Calculated properties

Compound; Symmetry; Theory; Mean atomic volume [Å³/atom]; experimental value
Pd2TeSe3; Pc; rev-vdW-DF2; 21.4; -
Cs3ZnCl5; I4/mcm; PET-OMat-S (machine-learned potential); 36.7; volume = 34.39 Å³/atom (292 K, diffraction)